Computed values

Formula  Space group  Method  Volume [Å³ per atom]  experiment
RuIrSb2  P21/m  r2SCAN meta-GGA  18.7  -
Hf2Mo3Zn  P4/mmm  r2SCAN meta-GGA  17.2  -
BaB₂C₅  C2  DFT (PBEsol)  13.2  -
BaGa2SiS6  P1  r²SCAN+rVV10  22.7  -
In₃Pt₄Pd₂Y₃  C2/m  DFT (PBEsol)  19.0  -
InCsH₄  I4₁/amd  r²SCAN+rVV10  19.9  -
MgS  R3m  r2SCAN meta-GGA  22.7  MgS (Fm-3m): volume = 17.61 Å³/atom (diffraction)
CdCu₄SeI₄  I4̄m2  HSE06+D3  26.1  -
In₄BaTe  Cmcm  r²SCAN+rVV10  31.5  -
germanium diarsenide (GeAs₂)  Pnma  r2SCAN meta-GGA  23.8  -
Mg₅SiSb₂  R3̄m  r²SCAN+rVV10  24.1  -
Pt₂Cs₃Ge₂I  Cmcm  r²SCAN+rVV10  37.8  -
Ba₃KGe₄  Imm2  r2SCAN meta-GGA  32.8  -
ZnHg₂Li  Cmcm  r2SCAN meta-GGA  18.3  -
TlCsO₂  R3̄m  r2SCAN meta-GGA  31.0  -
CsPN2  Cmce  r2SCAN meta-GGA  18.2  -
NaPb2Br5  I4/mcm  r²SCAN+rVV10  29.7  -
LiCaN  Pnma  optB86b-vdW  14.1  -
IrSbTe  P2₁3  optB86b-vdW  22.4  -
NaTlAl2Se4  I422  r²SCAN+rVV10  24.4  -
LiZr2Te3  R3m  r2SCAN meta-GGA  24.7  -
Tl₂Pd  Fm3̄m  r2SCAN meta-GGA  24.5  Tl2Pd (I4/mcm): volume = 21.58 Å³/atom (diffraction)
Li₇F  P4/nmm  r²SCAN+rVV10  17.2  -
Pt₆CaB₄  P3̄m1  r²SCAN+rVV10  15.3  -